Computed values

| crystal | space group | case | method | remark | result | observed |
|---|---|---|---|---|---|---|
| Sr3NiAl3Ge2 | P-62m, No. 189 | Al-site Sn (Sn_{Al}), 16.7% Sn-doped | PBEsol | - | density of states within about 0.4 eV of the Fermi level 0.393 states/eV per atom | - |
| CsSnSb | C2/m, No. 12 | - | PBEsol | - | formation energy -0.4 eV per atom | - |
| Y2CuSe | Cmcm | - | LDA | - | calculated band gap 0.0 eV | - |
| YScPt2Ag2 | Pm, No. 6 | - | r2SCAN+D3(BJ)+SOC | doubtful: it includes the strain energy of another functional's geometry | energy of mixing from YPtAg and ScPtAg in the Cmcm structure 20.82 meV/atom | - |
| β-niobium subcarbide | P-31m, No. 162 | (10-10) face, 20.2 Å thick film | SevenNet-0 (machine-learned potential) | - | surface energy 2.4 J/m² | - |
| MgZn3S3Se | P3m1, No. 156 | - | HSE06 | - | volume 21 Å³ per atom | - |
| MgHfZrZn | P4mm, No. 99 | - | PBEsol | - | lowest optical phonon at the zone centre (negative if imaginary) 90.50 cm⁻¹ | - |
| 1T-hafnium(IV) telluride | P-3m1, No. 164 | Te-site Ge (Ge_{Te}), site fraction 1/18 | r2SCAN+D3(BJ) | doubtful | density of states within about 0.4 eV of the Fermi level 0.255 states/eV per atom | - |
| selenium monosulfide | P212121, No. 19 | S-site As (As_{S}) (site 2 of 2), site fraction 1/16 | rVV10 | - | net spin moment of the cell 1 μB; largest spin moment on one atom 0.222 μB | - |
| La3PtTe2 | I4/mmm, No. 139 | - | PBEsol | - | formation energy -1.3 eV per atom | - |
| orthorhombic AgCNS | Pnnm, No. 58 | Ag-site Ti (Ti_{Ag}), site fraction 1/8 | HISS | doubtful | calculated widest gap near the Fermi level 2.240 eV | AgCNS (C2/c): band gap = 3.4 eV (powder, nanostructure, diffuse reflectance) |
| La7Bi2SbN2 | I4/mmm, No. 139 | - | r2SCAN | - | density of states within about 0.4 eV of the Fermi level 0.733 states/eV per atom | - |
| C3NH5Br | - | 2D slab | TASK | - | electron affinity 2.4 eV | - |
| Mo3Re2S7Te3 | Cm | sheet, 1 layer | rVV10 | doubtful | ionization potential 5.1 eV | - |
| Ti5SeS3 | Cm, No. 8 | - | PET-OMAD-S (machine-learned potential) | - | shear modulus (Hill average) 55.67 GPa; Young's modulus (Hill average) 139.8 GPa; highest zone-centre vibration of the computed cell 383.9 cm⁻¹; energy of mixing from Ti5Se4 and Ti5S4 in the I4/m structure 1.912 meV/atom; Poisson's ratio (Hill average) 0.255; longitudinal speed of sound in a polycrystal 6.013 km/s | - |
| K2AgVS4 | Fddd | (010) surface, 12.8 Å film | HISS | - | calculated band gap 2.3 eV | - |
| YRu2Ge2 | I4/mmm, No. 139 | Ge-site Si (Si_{Ge}), site fraction 1/10 | PBEsol | - | substitution energy -0.7 eV | - |
| Rh2In2Sn | - | (10-10) film, about 8 Å thick (on the ordered crystal's own axes), with Al for the outermost In | HSE06 | doubtful | density of states within about 0.2 eV of the Fermi level 0.359 states/eV per atom | - |
| YHOSe | P21/m, No. 11 | (100) face, 20.6 Å thick film | PBEsol | - | surface energy 0.5 J/m² | - |
| WAl5 | P6322 | Cu substituting for W, 1 in 6 | PBEsol | - | density of states within about 0.4 eV of the Fermi level 0.290 states/eV per atom | - |
| ZrTeHI | R3m, No. 160 | - | rVV10 | - | volume 24 Å³ per atom | - |
| AuCu2Zn | - | slab cut parallel to the (110) plane, t_film ≈ 9 Å, surface ∥ parent {101}_tet | PBEsol | - | lattice constant a 4.456 Å; lattice constant b 5.514 Å; mean distance to the nearest neighbour 2.587 Å; height between the outermost atoms 6.827 Å | - |
| Fe3CoNi12 | P4/mmm, No. 123 | - | PBEsol+DMFT | - | largest lasting moment of a d shell in the paramagnet 2.545 μB; largest instantaneous moment of a d shell 2.759 μB | - |
| Heusler TiPd2In | - | - | PET-OMat-S (machine-learned potential) | - | shear modulus (Hill average) 19.51 GPa; Young's modulus (Hill average) 55.89 GPa; elastic constant C11 139.6 GPa; elastic constant C12 136.9 GPa; elastic constant C44 58.86 GPa; Poisson's ratio (Hill average) 0.432 | - |
| MgCdSTe | R3m, No. 160 | (11-20) face, 10.8 Å thick film | r2SCAN | - | surface energy 0.3 J/m² | - |
| Cu2ZrS3 | C2/m, No. 12 | (100) face, 9.1 Å thick film | r2SCAN+D3(BJ)-ATM | - | surface energy 0.5 J/m² | - |
| BaSrPdAg | F-43m, No. 216 | (110) face, 8.1 Å thick film | PBEsol | - | density of states within about 0.2 eV of the Fermi level 0.644 states/eV per atom | - |
| Li5NBr2 | Immm | (010) surface, 14.9 Å film | PBEsol | - | mean distance to the nearest neighbour 2.065 Å; distance between the film's outermost nuclei 13.88 Å; shortest distance between two atoms 1.856 Å | - |
| Zr5P2S4 | R-3m, No. 166 | neutral missing Zr atom (v_{Zr}) (site 2 of 3), 33-atom simulation cell, with respect to the elemental phases | r2SCAN+D3(BJ) | - | formation energy 2.4 eV | - |
| H8N2ClF | F-43m, No. 216 | - | SevenNet-l3i5 (machine-learned potential) | - | volume 8 Å³ per atom | - |
| CN | - | (010) film, about 11 Å thick, with Si for the outermost C | PBEsol | - | work function 5.3 eV | - |
| Mo7CrN8 | P3m1, No. 156 | Mo-site W (W_{Mo}) (site 3 of 3), site fraction 1/14 | r2SCAN | - | substitution energy 0.4 eV | - |